With PBEsol, we obtain for In₅AlP₆ [P4̄m2, no. 115] (remark: doubtful) an average ε_∞ of 10.98 and a zero-frequency electronic refractive index (directional average) of 3.313. Calculations on tetragonal PbTiO₃ with PBE yield an average ε_∞ of 7.021, a zero-frequency electronic refractive index (directional average) of 2.650 and a birefringence Δn (n_e − n_o) of -0.106. In the lab, it shows an electronic permittivity of 6.25 and a refractive index of 2.75 (tetragonal, at 589 nm). Calculations on NaMgAs [P4/nmm] (+0.75% uniaxial strain along [001]) with PBE (remark: doubtful) yield an average ε_∞ of 8.611. With PBE, we obtain for RbAuSe [Cmcm] (+1.5% shear strain between [001] and [010]) an average ε_∞ of 4.424 and a zero-frequency electronic refractive index (directional average) of 2.103. With PBEsol, we obtain for ordered GaP₀.₅As₀.₅ [P4̄m2, no. 115] (+1% biaxial strain parallel to (100), zero out-of-plane strain) (remark: doubtful) an average ε_∞ of 12.40 and a zero-frequency electronic refractive index (directional average) of 3.521. Calculations on CsBa₂PI₂ [P6̄m2, no. 187] (lattice fixed to that of CsBa₂PBr₂) with LDA (remark: doubtful: differences from other cells or methods may come from unequal k-meshes, smearings or other settings) yield an average ε_∞ of 5.975 and a zero-frequency electronic refractive index (directional average) of 2.444. Calculations on gamma-In2S3 [P-3m1] (-1% biaxial strain in the (0001) plane) with PBE+D3(BJ) (remark: doubtful) yield an average ε_∞ of 7.920 and a zero-frequency electronic refractive index (directional average) of 2.814. As measured, In2S3 (γ, P-3m1) has a refractive index of 2.84 (300 K, Sb-doped). As measured, unstrained In2S3 (I41/amd) has an electronic permittivity of 6.5. With PBE, we obtain for rutile GeO₂ [P4₂/mnm, no. 136] an average ε_∞ of 4.449 and a zero-frequency electronic refractive index (directional average) of 2.109. When it is measured, the electronic permittivity is 4.4 (along c) and the refractive index is 2.05 (tetragonal, rutile). Calculations on SrCaAsI [Pmm2, no. 25] with PBEsol (remark: doubtful) yield an average ε_∞ of 5.044 and a zero-frequency electronic refractive index (directional average) of 2.246. Calculations on rock-salt KCl [Fm-3m] with PBE yield an average ε_∞ of 2.281, a zero-frequency electronic refractive index (directional average) of 1.510 and a birefringence Δn (n_e − n_o) of 0.000. Measurements on it find an electronic permittivity of 2.2 (rock salt) and a refractive index of 1.49 (at 1064 nm). With PBE, we obtain for CdMgTe2 [P3m1] (remark: doubtful) an average ε_∞ of 6.829 and a zero-frequency electronic refractive index (directional average) of 2.613. Calculations on Yb₂SO [P4/mmm, no. 123] with PBE yield an average ε_∞ of 4.842, a zero-frequency electronic refractive index (directional average) of 2.200 and a birefringence Δn (n_e − n_o) of -0.032.